Simulation summary

Task: estimate the HSE06 hybrid DFT result for orthorhombic SnVF5 (Immm) (AFM, alternating (110) planes) (remark: doubtful: it includes the strain energy of another functional's geometry).
Answer: total energy referenced to the ferromagnetically initialised calculation -44.92 meV per V atom

Task: estimate the WC result for tetragonal Mn2FeSi (I4/mmm) (remark: doubtful).
Answer: net magnetic moment μ 0.5 μB/atom

Q: What does HSE06 hybrid DFT give for MgAsF5 (Immm)?
A: The calculated Eg^dir is 4.425 eV.

Task: estimate the PET-OMAD-S (machine-learned potential) result for triclinic GaAlSTeSe (P1).
Answer: E_rel (reference: P1 ordering, 71% unlike pairs) 7.891 meV per atom

Task: estimate the HSE06 hybrid DFT result for tetragonal SrGaAlSe4 (P4/nbm).
Answer: calculated band gap Eg 2.8 eV

Task: estimate the HISS result for cubic FeIr3 (Pm-3m) (remark: not the ground state; doubtful).
Answer: atomic volume 13 Å3/atom

Task: estimate the HSE06 hybrid DFT result for tetragonal Ti2Rh (I4/mmm) (+1.5% [001] uniaxial strain).
Answer: calculated band gap Eg 0.0 eV
Experimentally, unstrained Ti2Rh (phase not stated) has a band gap of 0 eV (a metal, no gap).

Task: estimate the BEEF-vdW result for orthorhombic V2Pt3 (Immm).
Answer: atomic volume 15 Å3/atom

Q: What does r2SCAN meta-GGA give for L12 Fe3Ga (-0.75% [111] uniaxial strain)?
A: The atomic volume is 12 Å3/atom.
In the lab, unstrained Fe3Ga (Pm-3m) shows a volume of 12.45 Å³/atom (diffraction).

Task: estimate the r²SCAN+rVV10 result for Mn5CoNi (R3m).
Answer: mean density of states in a window of roughly ±0.2 eV centred on EF 1.329 states/eV per atom

Q: What does r2SCAN meta-GGA give for orthorhombic Pd4Cu3Ga (Cmmm) (Cmmm site ordering, fraction of unlike pairs = 33%)?
A: The mean density of states in a window of roughly ±0.4 eV centred on EF is 0.242 states/eV per atom.

Q: What does r²SCAN+rVV10 give for trigonal VMo2Se4Te2 (P3m1)?
A: The net magnetic moment μ is 0.1 μB/atom.

Q: What does DFT (PBEsol) give for monoclinic ZnBe2S3 (Cc)?
A: The orientationally averaged effective hole mass (harmonic average) is 0.459 m₀ and the median energy of optical transitions is 6.771 eV.

Task: estimate the HSE06 hybrid DFT result for triclinic FeVAs2O8F2 (P-1).
Answer: max. atomic spin moment ms 4.282 Bohr magnetons

Task: estimate the DFT (PBEsol) result for tetragonal Ba3Sc2Cr2As2O5 (I4/mmm) (-1% isotropic strain within the (100) plane).
Answer: atomic volume 17 Å3/atom

Task: estimate the PBEsol+SOC result for orthorhombic V2FeIr3 (Cmmm) (remark: doubtful).
Answer: net magnetic moment μ 0.1 μB/atom

Task: estimate the SevenNet-0 (machine-learned potential) result for Heusler CrNi2Al.
Answer: atomic volume 12 Å3/atom

Task: estimate the DFT (PBEsol) result for monoclinic TlTiSe2 (C2/c).
Answer: net magnetic moment μ 0.2 μB/atom

Task: estimate the DFT (PBEsol) result for orthorhombic Hg2ZnTe3 (Immm) (with the lattice vectors of Cd2ZnTe3).
Answer: mean density of states in a window of roughly ±0.2 eV centred on EF 0.526 states/eV per atom

Task: estimate the MS0 result for rhombohedral Sc6WO12 (R-3) (+1.2% isotropic strain within the (0001) plane).
Answer: calculated Eg^dir 3.654 eV

Q: What does r²SCAN+D3(BJ) give for monoclinic HfS2Br2 (C2/m)?
A: The calculated Eg^dir is 1.938 eV.

Q: What does SevenNet-l3i5 (machine-learned potential) give for tetragonal VCrMoMn (P42/mmc)?
A: The enthalpy of formation is -0.1 eV/atom.

Task: estimate the HSE06 hybrid DFT result for monoclinic PdAu2 (C2/m) (-3.6% [010] uniaxial strain).
Answer: calculated band gap Eg 0.0 eV

Q: What does DFT (PBEsol) give for orthorhombic Ca3Hg (Cmcm)?
A: The mean density of states in a window of roughly ±0.2 eV centred on EF is 1.099 states/eV per atom.